Calculated properties

According to MACE-MPA-0 (machine-learned potential), Co1 Mn2 Zn1 (space group #216) (remark: not the ground state) has a bulk modulus K of 134 GPa. According to r²SCAN+D3(BJ), C2H6Zn (space group #14) has a lattice parameter a of 6.904 Å, a b-axis lattice constant of 7.047 Å, a c-axis lattice parameter of 7.896 Å, a density ρ of 1.902 g/cc, an average nearest-neighbor distance ⟨d_NN⟩ of 1.185 Å and a β (conventional cell) of 119.8 deg. According to GGA-PBEsol, Co1 Pt1 (space group #164) has a cell volume per atom of 13.1 A^3/atom. Experimentally, Co1 Pt1 (P4/mmm) has a volume of 13.34 Å³/atom (diffraction). According to PET-OMat-S (machine-learned potential), Ru2CoAgAl6 (space group Amm2) has a minimum optical phonon frequency ω_min at the Γ point (imaginary modes negative) of 60.35 cm^-1. According to r²SCAN, Li2 Mg1 Se4 Sn1 (space group #82) has a density ρ of 3.799 g/cc, an average nearest-neighbor distance ⟨d_NN⟩ of 2.550 Å, a lattice parameter a of 5.982 Å, a c-axis lattice parameter of 11.55 Å and an average Li-site bond length (4 nearest neighbors) of 2.566 Å. Measurements on Li2 Mg1 Se4 Sn1 (orthorhombic) find a density of 3.867 g/cm³ (calculated from X-ray cell). At the HSE06+D3 level, C16H12N8S2 (space group #2) (remark: doubtful) shows a CBM effective mass of 5.13 m_e. According to PET-MAD-S 1.6 (machine-learned potential), Hg1 Mg1 S5 Zn3 (space group #44) has a cell volume per atom of 21.4 A^3/atom. According to TM, Ag1 Au1 Ti1 (space group #107) has a ΔE_f of -0.20 eV/atom. At the GGA-PBEsol level, Ir4 Mg2 Si4 Sr1 (space group #121) (at 5 GPa) shows a cell volume per atom of 17.2 A^3/atom. At the BLYP level, Nb1 Sb1 Zr2 (space group #123) shows a density of states within about 0.2 eV of the Fermi energy of 0.636 states/eV per atom and a ⟨v_F⟩ of 3.941 10⁵ m/s. At the PBEsol+SOC level, Fe1 Ir2 Pd1 Ti2 Tl2 (space group #115) shows a density of states within about 0.2 eV of the Fermi energy of 0.467 states/eV per atom. At the r²SCAN+rVV10 level, Ba2 Bi1 O6 Ru1 (space group #225) (remark: not the ground state) shows a largest local spin magnetic moment μ_spin of 2.101 Bohr magnetons. At the HSE06+D3 level, tungsten disulfide (WS2) (space group #187) shows a cell volume per atom of 18.4 A^3/atom. Experiment gives WS2 (R3m) a volume of 17.74 Å³/atom (diffraction). According to v2-sregTM, Al8 Ni3 Rh3 Ru2 (space group #123) has a density of states within about 0.4 eV of the Fermi energy of 0.343 states/eV per atom. At the GW (G₀W₀@r²SCAN) level, Au1 O1 S1 Y1 (space group #67) shows a calculated lowest direct bandgap of 0.902 eV. At the GGA-PBEsol level, Al4 Cu2 Fe1 (space group #160) (R3m-ordered, unlike-pair fraction 75%) (remark: doubtful: the average over energy may be far from the value at the Fermi level itself, and can even change the other way) shows a density of states within about 0.4 eV of the Fermi energy of 0.426 states/eV per atom. At the optB86b-vdW level, B8 Nb1 V7 (space group #5) shows a density of states within about 0.4 eV of the Fermi energy of 0.366 states/eV per atom. At the SevenNet-0 (machine-learned potential) level, Fe2Co7Pd3 (space group Cm) (remark: doubtful: it relaxed to a cell whose proportions differ from the given one's by over 8%; without LO-TO splitting) shows a highest optical phonon frequency at Γ of 284 cm^-1. At the HSE level, Ag2 Ca1 S4 Si1 (space group #31) shows a lowest photon energy hν with α ≥ 10 μm⁻¹ of 4.152 eV, a reflectivity R(λ = 589 nm) of 16.11 %, an index of refraction n for 589 nm light of 2.341, a 589 nm extinction coefficient of 0.000, an index of refraction n for 193 nm light of 2.233 and a 193 nm extinction coefficient of 1.309. According to rigid-ion Morse (force field), titanium orthosilicate (TiSiO4) (space group #65) has a cell volume per atom of 9.4 A^3/atom. According to N12-SX, GaGeTe3 (space group P-31m) has a calculated lowest direct bandgap of 0.731 eV. At the GGA-PBEsol level, rhombohedral bismuth (space group #166) (shear strain of +2.25% between the [1-100] and [11-20] directions) shows a calculated energy band gap of 0.00 eV. Experimentally, unstrained Bi (R-3m) has a smallest direct gap of 0.01 eV (0 K, L-point gap of a semimetal, indirect band overlap). According to MACE-MPA-0 (machine-learned potential), Ge4 Ni3 Pt2 (space group #156) has a bulk modulus K of 141 GPa. According to GGA-PBEsol, C1 Nb3 Sn1 (space group #63) ((100)-plane biaxial strain: +3%) (remark: doubtful) has a density of states within about 0.2 eV of the Fermi energy of 0.696 states/eV per atom and an E_strain of 16.84 meV atom⁻¹. At the DFT-LDA level, antiperovskite Sr3SnO (space group #221) shows a cell volume per atom of 25.3 A^3/atom. According to vdW-DF-cx, Ba1 P2 Ti1 (space group #129) has a density of states within about 0.2 eV of the Fermi energy of 0.112 states/eV per atom. At the HSE level, Mg1 Pt1 Rh1 Sc1 (space group #111) shows a density of states within about 0.4 eV of the Fermi energy of 0.272 states/eV per atom. According to r²SCAN, IrRh2Pt12 (space group I4/m) has a lattice parameter a of 6.204 Å, a c-axis lattice parameter of 11.74 Å, a density ρ of 20.14 g/cc, an average nearest-neighbor distance ⟨d_NN⟩ of 2.757 Å, a shortest Pt–neighbor distance in the first coordination shell of 2.756 Å and a maximum first-shell bond length around platinum of 2.820 Å. At the HSE12 level, a 2D form of Cl2 Nb1 Se2 shows a CBM effective mass of 1.31 m_e. At the GGA-PBEsol level, Ag1 Al6 Co1 (space group #160) shows a density ρ of 4.471 g/cc, an average nearest-neighbor distance ⟨d_NN⟩ of 2.690 Å, a lattice parameter a of 2.819 Å, a c-axis lattice parameter of 53.22 Å and an average Ag-site bond length (12 nearest neighbors) of 2.774 Å. At the HSE level, Zr2Pt2GaBi (space group I-42d) shows a ΔE_f of -1.08 eV/atom. According to GGA-PBEsol, Fe2 Mn1 Nb3 (space group #123) has a minimum optical phonon frequency ω_min at the Γ point (imaginary modes negative) of 86.11 cm^-1.